When RuCoAl2 in P4/mmm is calculated with DFT-PBEsol, the unit-cell parameter a is 2.914 Å, the unit-cell parameter c is 5.793 Å, the mass density is 7.225 g/cc, the average nearest-neighbor distance ⟨dNN⟩ is 2.505 Å and the smallest interatomic separation is 2.492 Å.

When SiS2 (I-42d) is measured, a = 5.42, c = 8.718 Å (diffraction). When SiS2 (orthorhombic, Ibam) is measured, the density is 2.04 g/cm³. When HP3-silicon disulfide is calculated with DFT-PBE, the unit-cell parameter a is 5.650 Å, the unit-cell parameter c is 8.716 Å, the mass density is 2.201 g/cc, the average nearest-neighbor distance ⟨dNN⟩ is 2.154 Å and the smallest interatomic separation is 2.154 Å.

We ran DFT-PBEsol on AgPtCu in P3m1 and found that its unit-cell parameter a is 2.737 Å and its unit-cell parameter c is 6.639 Å.

We ran DFT-PBE on H substituting for O (site 3 of 8) in MgZn7O8 in Pm (1 in 16) and found that its unit-cell parameter a is 5.685 Å, its b-axis length is 3.294 Å, its unit-cell parameter c is 10.61 Å, its average of the 4 shortest interatomic distances from the doping site is 2.093 Å and its relative change in volume per atom is 0.918 %.

When CoCu3 in Fm-3m is calculated with DFT-PBE, the unit-cell parameter a is 5.737 Å, the mass density is 8.781 g/cc, the average nearest-neighbor distance ⟨dNN⟩ is 2.484 Å and the smallest interatomic separation is 2.484 Å.

When a silver atom occupying a zinc lattice site in NaZnSb (sodium zinc antimonide) in P4/nmm (1 out of 8) is calculated with DFT-r2SCAN, the unit-cell parameter a is 4.401 Å, the unit-cell parameter c is 7.490 Å, the average of the 4 shortest interatomic distances from the doping site is 2.840 Å and the relative change in volume per atom is -0.051 %.

We ran DFT-PBE on WSi2 (tungsten disilicide) in C2 and found that its unit-cell parameter a is 13.84 Å, its b-axis length is 7.992 Å and its unit-cell parameter c is 8.092 Å.

When ScTaO4 (scandium tantalate) in I41md is calculated with DFT-PBE, the unit-cell parameter a is 6.795 Å and the unit-cell parameter c is 6.327 Å.

When an arsenic atom occupying a sulfur lattice site (next to 2 Cd and 2 Zn) in Cd2ZnS3 in Imm2 (1 out of 15) is calculated with DFT-r2SCAN, the unit-cell parameter a is 4.040 Å, the b-axis length is 12.03 Å, the unit-cell parameter c is 5.792 Å, the average of the 4 shortest interatomic distances from the doping site is 2.511 Å and the relative change in volume per atom is 0.804 %.

When Ge3C2S2 in P3 is calculated with DFT-PBEsol, the unit-cell parameter a is 9.577 Å and the unit-cell parameter c is 3.313 Å.

We ran DFT-PBE on a carbon atom occupying a nitrogen lattice site in Cu4SnN4 in P-43m (12.5% C-doped) and found that its unit-cell parameter a is 4.812 Å, its average of the 5 shortest interatomic distances from the doping site is 2.060 Å and its relative change in volume per atom is 0.234 %.

When a nitrogen atom occupying an oxygen lattice site (next to 1 Al, 1 Ga and 2 Sc) in ordered ScGa0.5Al0.5O3 in Cm (1 out of 24) is calculated with DFT-r2SCAN, the unit-cell parameter a is 11.88 Å, the b-axis length is 3.061 Å, the unit-cell parameter c is 6.359 Å, the average of the 4 shortest interatomic distances from the doping site is 2.072 Å and the relative change in volume per atom is 0.580 %.

When an yttrium atom occupying a scandium lattice site in ordered Sc0.25In0.25Al0.5N in I-4 (1 out of 4) is calculated with DFT-PBEsol, the unit-cell parameter a is 4.719 Å, the unit-cell parameter c is 9.073 Å, the average of the 4 shortest interatomic distances from the doping site is 2.207 Å and the relative change in volume per atom is 1.497 %.

We ran DFT-PBE on ordered CuGa0.5Al0.5S2 in I-4 (biaxially strained by +2.25% in the (001) plane) and found that its unit-cell parameter a is 5.494 Å and its unit-cell parameter c is 10.34 Å.

We ran DFT-r2SCAN on a strontium atom occupying a barium lattice site in fluorite-type barium fluoride (1 out of 8) and found that its unit-cell parameter a is 6.140 Å, its average of the 8 shortest interatomic distances from the doping site is 2.573 Å and its relative change in volume per atom is -2.268 %.

When Cu3Al4 in C2/m is calculated with DFT-PBE, the unit-cell parameter a is 8.822 Å, the b-axis length is 2.873 Å and the unit-cell parameter c is 7.866 Å.

We ran DFT-PBE on W2Mo in C2/m and found that its unit-cell parameter a is 10.05 Å, its b-axis length is 3.174 Å, its unit-cell parameter c is 6.345 Å, its mass density is 16.04 g/cc, its average nearest-neighbor distance ⟨dNN⟩ is 2.748 Å and its conventional unit cell angle β is 108.4 degrees.

When Sb substituting for S (next to 3 Ta) in MoTaS2Se2 in P3m1 (1 in 8) is calculated with PBE+D3(BJ), the unit-cell parameter a is 3.268 Å, the unit-cell parameter c is 12.66 Å, the average of the 3 shortest interatomic distances from the doping site is 2.872 Å and the relative change in volume per atom is 1.166 %.

We ran DFT-PBE on Se substituting for P in Hg2PI in R3m (14.3% Se) and found that its unit-cell parameter a is 4.487 Å, its unit-cell parameter c is 23.95 Å, its average of the 4 shortest interatomic distances from the doping site is 2.806 Å and its relative change in volume per atom is 1.583 %.

Experimentally, Ag3Al (Mn type (cP20), P4332) has a density of 8.7 g/cm³. We ran DFT-r2SCAN on Ag3Al in Pmmn and found that its unit-cell parameter a is 4.633 Å, its b-axis length is 5.686 Å, its unit-cell parameter c is 5.049 Å, its mass density is 8.754 g/cc, its average nearest-neighbor distance ⟨dNN⟩ is 2.829 Å and its smallest interatomic separation is 2.825 Å.

We ran DFT-PBE on YbTlSSe in R3m and found that its unit-cell parameter a is 4.179 Å, its unit-cell parameter c is 20.76 Å, its mass density is 7.752 g/cc, its average nearest-neighbor distance ⟨dNN⟩ is 2.904 Å and its smallest interatomic separation is 2.798 Å.

In the lab, MgTiO3 (R-3) shows a = 5.052, c = 13.893 Å (ilmenite, 298 K) and a density of 3.896 g/cm³ (geikielite, ilmenite type, 299 K, X-ray diffraction). When geikielite (magnesium titanate) in R-3 is calculated with DFT-r2SCAN, the unit-cell parameter a is 5.054 Å, the unit-cell parameter c is 13.87 Å, the mass density is 3.903 g/cc, the average nearest-neighbor distance ⟨dNN⟩ is 1.906 Å and the average bond length from Ti to its 6 closest atoms is 1.985 Å.

We ran DFT-PBE on ordered Zr0.25Ti0.75O2 in Cmmm and found that its unit-cell parameter a is 6.625 Å, its b-axis length is 6.684 Å, its unit-cell parameter c is 6.094 Å, its mass density is 4.465 g/cc, its average nearest-neighbor distance ⟨dNN⟩ is 1.975 Å and its smallest interatomic separation is 1.948 Å.

When YRu3Al2 in P6/mmm is calculated with DFT-PBEsol, the unit-cell parameter a is 5.413 Å and the unit-cell parameter c is 3.916 Å.

When GeSi4C in Cm is calculated with DFT-PBE, the unit-cell parameter a is 12.12 Å, the b-axis length is 3.595 Å and the unit-cell parameter c is 5.173 Å.

We ran DFT-r2SCAN on FeCo3 in Pm-3m and found that its unit-cell parameter a is 3.535 Å, its mass density is 8.743 g/cc, its average nearest-neighbor distance ⟨dNN⟩ is 2.500 Å and its smallest interatomic separation is 2.500 Å.

When a bromine atom occupying a tellurium lattice site in PtTe in R-3m (biaxial ε∥ = +1% on (0001), doping level 1/14) is calculated with DFT-PBEsol, the unit-cell parameter a is 4.002 Å, the unit-cell parameter c is 19.58 Å, the average of the 3 shortest interatomic distances from the doping site is 2.621 Å and the relative change in volume per atom is -0.207 %.

We ran PBE+D3(BJ) on a phosphorus atom occupying a sulfur lattice site (site 1 of 3) in ordered WS1.5Se0.5 in P3m1 (8.33% P-doped) and found that its unit-cell parameter a is 3.192 Å, its unit-cell parameter c is 12.13 Å, its average of the 3 shortest interatomic distances from the doping site is 2.408 Å and its relative change in volume per atom is -0.622 %.

We ran DFT (LDA) on a tin atom occupying a niobium lattice site in zircon-type BNbO4 (1 out of 6) and found that its unit-cell parameter a is 6.200 Å, its unit-cell parameter c is 5.469 Å, its average of the 8 shortest interatomic distances from the doping site is 2.109 Å and its relative change in volume per atom is 1.236 %.

We ran DFT-r2SCAN on Se substituting for S in corderoite (Hg3S2Cl2) in I213 (1 in 8) and found that its unit-cell parameter a is 9.069 Å, its average of the 3 shortest interatomic distances from the doping site is 2.528 Å and its relative change in volume per atom is 0.600 %.

We ran DFT-PBE on Ti4Mo4C5 in Cm and found that its unit-cell parameter a is 10.41 Å, its b-axis length is 6.093 Å and its unit-cell parameter c is 6.049 Å.

When BaSrHgAs2 in P3m1 is calculated with DFT-PBEsol, the unit-cell parameter a is 4.607 Å, the unit-cell parameter c is 8.152 Å, the mass density is 6.375 g/cc, the average nearest-neighbor distance ⟨dNN⟩ is 2.987 Å and the smallest interatomic separation is 2.744 Å.